formula  symmetry  case  functional  remark  result  measured
HfWN2  P-6  -1.5% biaxial strain in the (0001) plane  DFT-PBE  -  theoretical band gap 0.0 eV  -
TiTaSeTe3  P3m1, No. 156  -  DFT (LDA)  -  density of states within about 0.2 eV of the Fermi level 0.718 states/eV per atom  -
layered LiTiS2  P-3m1  -  DFT (LDA)  -  volume 15 Å³/atom  volume = 16.03 Å³/atom (diffraction)
In5PAs2Sb2  Imm2, No. 44  -  DFT-PBE  -  formation energy -0.2 eV/atom  -
Zr2VRu3Si3  Amm2, No. 38  -  SevenNet-0 (machine-learned potential)  -  volume 15 Å³/atom  -
AuInSe2  P3m1, No. 156  -  PET-MAD-S 1.6 (machine-learned potential)  -  shear modulus (Hill average) 10.41 GPa; Young's modulus (Hill average) 28.93 GPa; elastic constant C11 88.65 GPa; elastic constant C12 67.41 GPa; elastic constant C13 14.86 GPa; elastic constant C33 56.91 GPa  -
TiMoC  R3m, No. 160  -  SevenNet-0 (machine-learned potential)  -  elastic constant C44 72.89 GPa; Poisson's ratio (Hill average) 0.295; longitudinal speed of sound in a polycrystal 6.451 km/s; transverse speed of sound in a polycrystal 3.479 km/s; elastic Debye temperature 495.3 K  -
Zn2SSe  P-4m2, No. 115  +0.75% (001) biaxial strain  LAK  doubtful: the cell isn't fully relaxed  energy relative to the unstrained cell 0.767 meV/atom; mean in-plane stress, positive in tension 0.633 GPa  -
La2TiBiO6  P4/mmm, No. 123  -  DFT-r2SCAN  -  density of states within about 0.2 eV of the Fermi level 0.704 states/eV per atom; spin polarisation near the Fermi level 54.61 %; largest spin moment on one atom 0.313 μB  -
Y2InN3  Immm, No. 71  -  DFT-PBE  doubtful  hole mass (harmonic mean over directions) 0.630 m_e  -
Pb9Si2C5  Pm, No. 6  -  DFT-PBEsol  -  theoretical band gap 0.0 eV  -
CoPd  Pm, No. 6  applied [001]–[010] shear of +6.75%  DFT-PBE  -  density of states within about 0.2 eV of the Fermi level 1.003 states/eV per atom; spin polarisation near the Fermi level -72.35 %; largest spin moment on one atom 1.928 μB  unstrained CoPd (phase not stated): ordered moment = 2 μB (for Co, neutron diffraction)
CuPt-ordered GaAlAs2  -  -  PET-OMat-S (machine-learned potential)  -  lowest optical phonon at the zone centre (negative if imaginary) 64.87 cm⁻¹  -
Hf2GeSiO8  Cmmm, No. 65  -  HSE06@PBE  -  theoretical smallest direct gap 3.306 eV  -
Co2Ni2SiGe  P-6m2, No. 187  -  DFT-PBE  -  lattice constant a 3.962 Å; lattice constant c 4.992 Å; density 8.221 g/cm³; mean distance to the nearest neighbour 2.343 Å; shortest distance from Co to its first shell of neighbours 2.287 Å; longest distance from Co to its first shell of neighbours 2.616 Å  -
Sc4HfGeSi2O14  Cm  -  DFT-PBEsol  -  volume 12 Å³/atom  -